Within r2SCAN+rVV10, TaF5 (I4/mmm) is found to have a bulk modulus of 28 GPa. Within r2SCAN, Ga₃Zr₂Hf₂ (P6/mmm) is found to have an energy of formation of -0.55 eV per atom. When Pb5V3O12Cl (P63/m) is measured, the band gap is 2.99 eV (powder, diffuse reflectance). Within HSE06, Pb5V3O12Cl (P63/m) is found to have a calculated least direct gap of 3.98 eV. FeMnOF₃ (P4̄2₁m) was studied in r2SCAN+U, where its largest atomic moment equals 4.23 μB, its magnetisation equals 0.00 T and its lead of parallel spins over the best other order equals -119.1 meV per magnetic atom. AlLu₃O₆ (R3̄) was studied in r2SCAN, harmonic, where its lowest optical phonon at Γ (negative if imaginary) by r2SCAN equals 96 cm⁻¹, its highest phonon at Γ without the LO shift by r2SCAN equals 665 cm⁻¹, its lowest phonon among the waves that double the cell (negative if imaginary) by r2SCAN equals 68 cm⁻¹, its most imaginary phonon (negative, or 0 if there is none) by r2SCAN equals 0 cm⁻¹, its top of the phonon spectrum by r2SCAN equals 678 cm⁻¹ and its mean phonon frequency by r2SCAN equals 352 cm⁻¹. Within r2SCAN+U, wilhelmkleinite (ZnFe₂As₂O₁₀H₂) is found to have a net moment of 0.00 μB per atom. Within DD-RSH-CAM, lithium tetrahydroberyllate (Li₂BeH₄) (I4̄2d) is found to have a calculated excess of the least direct gap over the band gap by DD-RSH-CAM of 0.05 eV. InIr₂Ac₂ (C2/c) was studied in r2SCAN, where its density equals 12.33 g/cm³, its cohesive energy equals 5.44 eV/atom and its states at Fermi level equals 0.598 per eV per atom. Within HSE06, TaCs₃Se₄ (Pnma) is found to have a net moment of 0.00 μB per atom. Within r2SCAN+rVV10, Ag₂K₂SiS₄ (Ibam) is found to have a net moment of 0.00 μB per atom. Within r2SCAN, Gd₃Si₂H₄ (Cmmm) is found to have a bulk modulus of 84 GPa. Within HSE06, SrBr2 (Pbcn) is found to have a calculated least direct gap of 5.77 eV. CrNiRbF₆ (F4̄3m) was studied in r2SCAN+U, where its energy of formation equals -2.80 eV per atom. Al₂SrSiN₄ (Pc) was studied in r2SCAN, where its net moment equals 0.00 μB per atom. Measurements on Rh5B4 (P63/mmc) find a volume of 10.72 Å³/atom (diffraction). Within PBE, Rh5B4 (P63/mmc) is found to have a volume of 10.9 Å³ per atom. Within r2SCAN, Pb₃Pd₂Y₁₂ (I4/mmm) is found to have a volume of 29.1 Å³ per atom.